We ran PET-OMat-S (machine-learned potential) on zinc-blende germanium carbide and found that its mean atomic volume is 12.2 Å³ per atom. We ran WC on BaCaZr2O6 (space group P4/mmm, no. 123) and found that its CBM effective mass is 0.49 m_e. We ran PET-MAD-S 1.6 (machine-learned potential) on Zn5S2Se2Te (space group I-4m2, no. 119) (under uniaxial strain of +2% in the [001] direction) and found that its mean atomic volume is 22.6 Å³ per atom. We ran DFT-r2SCAN on MgZn2O3 (space group Cm, no. 8) and found that its shortest Zn nearest-neighbour distance is 1.970 Å and its largest Zn–ligand distance in the first coordination shell is 1.994 Å. We ran DFT (LDA) on PtCoB2 (space group Pmn21, no. 31) (remark: doubtful: it includes the strain energy of another functional's geometry) and found that its E_f is -0.26 eV atom⁻¹. We ran PW91 on CoNiSi4 (space group P4/mmm, no. 123) and found that its near-Fermi-level density of states (DOS, window half-width ≈ 0.2 eV) is 0.200 states/eV per atom. When WTiO4 (space group P21/c, no. 14) (uniaxial ε_[100] = +2%, ε⊥ = 0) is calculated with DFT-PBEsol, the calculated band gap is 0.00 eV. We ran PBE+D4 on trigonal tellurium (space group P3121, no. 152) and found that its mean atomic volume is 32.6 Å³ per atom. In experiments on it, the volume is 34.00 Å³/atom (diffraction). When InB3Sb4 (space group Pm, no. 6) is calculated with revPBE, the near-Fermi-level density of states (DOS, window half-width ≈ 0.2 eV) is 0.146 states/eV per atom. We ran DFT-PBE on Ga2Ge2O7 (space group Fd-3m, no. 227) and found that its K0 is 198 GPa. When Al2ScN3 (space group P3m1) is calculated with DFT-PBEsol, the softest optical mode frequency at q = 0 (negative if unstable) is 79.04 cm-1, the mean electronic dielectric constant ε∞ is 5.533, the directionally averaged long-wavelength refractive index is 2.352 and the signed birefringence (nε − nω) is -0.012. We ran DFT-PBEsol on ordered Sn0.7Si0.3 (space group Imm2, no. 44) (+1% (001) biaxial strain) and found that its a is 3.850 Å, its b lattice parameter is 5.748 Å, its c-axis lattice parameter is 21.81 Å, its density is 6.300 g/cc, its average nearest-neighbor distance is 2.766 Å and its shortest Sn nearest-neighbour distance is 2.715 Å.